Formula, Symmetry, Case, Theory, Remark, Result, expt.
W3TaSi8, P4/mmm, -, r2SCAN, -, resistivity at 300 K 19.3 μΩ cm, -
WMo2Ta3B6, No. 5, -, PBEsol, without LO-TO splitting, highest zone-center phonon frequency 692 cm⁻¹, -
SnLiCo2, No. 225, same cell size and shape as Co2FeSn, r2SCAN, -, net magnetic moment 0.00 μB per atom, -
Ir2SrSi2, No. 139, -, r2SCAN, -, lattice constant a 4.128 Å; lattice constant c 10.48 Å; density 9.821 g/cm³; mean distance to the nearest neighbour 2.564 Å, -
Be4S3O, No. 215, -, LDA, -, static dielectric constant 8.3, -
Al2GaP2Sb, No. 119, (001) plane strained biaxially by +1%, HLE17, -, theoretical band gap 1.63 eV, -
AlCuNiTi, No. 216, at a pressure of 12 GPa, rMS-RPBEl, -, theoretical band gap 0.00 eV, -
KRbAl2Te4, P2/m, -, r2SCAN, -, mean distance from the Te site to its 2 nearest neighbours 2.626 Å, -
WO3 (tungstic oxide), No. 113, -, r2SCAN, -, volume 13.9 Å³ per atom, WO3 (P21/c): volume 13.22 Å³/atom (diffraction)
Sn2ScLiO6, No. 146, uniaxial strain ε = -2.4% along [0001], r2SCAN, without LO-TO splitting, highest zone-center phonon frequency 712 cm⁻¹, -
TiCu, P21/m, on the lattice of TiPt, r2SCAN, -, theoretical band gap 0.00 eV, -
LaCo2SiGe, I4mm, -, r2SCAN, without LO-TO splitting, highest zone-center phonon frequency 380 cm⁻¹, -
Bi2ZnF8, No. 12, -, r2SCAN, -, volume 14.4 Å³ per atom, -
Sn2ZrTiSb2, No. 99, -, PBEsol, -, lowest optical phonon at the zone centre (negative if imaginary) 75.04 cm⁻¹, -
GaCo6Mo, No. 123, -, r2SCAN, -, density 9.813 g/cm³; mean distance to the nearest neighbour 2.493 Å; lattice constant a 4.995 Å; lattice constant c 3.521 Å; mean distance from Co to its 12 nearest neighbours 2.495 Å, -
Cd2Mg2STe3, No. 8, -, r2SCAN+D3(BJ), -, mean electronic relative permittivity 5.768; long-wavelength refractive index (mean over directions) 2.402, -
VCu3, Pm-3m, -, r2SCAN, -, density 7.963 g/cm³; mean distance to the nearest neighbour 2.612 Å; lattice constant a 3.693 Å; mean distance from the Cu site to its 12 nearest neighbours 2.612 Å, -
WC-type hafnium monosulfide, -, (11-20) plane strained biaxially by -2.4%, PET-MAD-S 1.6 (machine-learned potential), -, "energy relative to the unstrained cell 20.02 meV/atom; mean in-plane stress, positive in tension -8.081 GPa", -
NbNi6Al, P-6m2, -, PBEsol, -, density of states within about 0.2 eV of the Fermi level 0.424 states/eV per atom; shear modulus (Hill average) 91.32 GPa; Young's modulus (Hill average) 240.6 GPa; elastic constant C11 363.2 GPa; elastic constant C12 162.8 GPa; elastic constant C13 129.6 GPa, -
In2SrI4, No. 12, (010) plane strained biaxially by -0.8%, HSE06, -, theoretical band gap 2.74 eV, -
Na2N3Br, No. 127, -, optB88-vdW, -, mean electron effective mass 0.58 electron masses, -
W6SiAs, Pm-3, -, HSE06, -, volume 15.0 Å³ per atom, -
Sc4Sr3O9, No. 146, -, MACE-MPA-0 (machine-learned potential), -, volume 14.1 Å³ per atom, -
TiWC2, No. 157, -, r2SCAN, -, volume 11.3 Å³ per atom, -
Pt2MnTi, No. 139, -, SevenNet-l3i5 (machine-learned potential), -, lowest optical phonon at the zone centre (negative if imaginary) 79.90 cm⁻¹, -
K2SbBr5, C2, -, LDA, -, hole mass (harmonic mean over directions) 1.325 m_e, -
CaGeN, P4/nmm, -, r2SCAN, -, "density of states within about 0.2 eV of the Fermi level 0.166 states/eV per atom; Drude plasma energy (mean over directions) 5.593 eV; Drude plasma energy (in the basal plane) 6.740 eV; Drude plasma energy (along c) 1.726 eV; resistivity times mean free path, ρλ (mean over directions) 18.09 10⁻¹⁶ Ω m²; resistivity times mean free path, ρλ (in the basal plane) 12.68 10⁻¹⁶ Ω m²", -
Ta2TiIr, Fm-3m, -, HSE06, -, bulk modulus 239 GPa, -
InGeSbSe4, No. 160, -, r2SCAN+rVV10, -, lowest optical phonon at the zone centre (negative if imaginary) 36.84 cm⁻¹, -
Ga3InPAs3, No. 25, -, vdW-DF3-opt1, doubtful: the gap is so narrow that the bands may be crossed or inverted, theoretical smallest direct gap 0.134 eV, -
V2FeS6, No. 12, -, rVV10, without LO-TO splitting, highest zone-center phonon frequency 450 cm⁻¹, -
Ta3Ti, No. 129, -, HSE06, -, density of states within about 0.2 eV of the Fermi level 1.284 states/eV per atom, -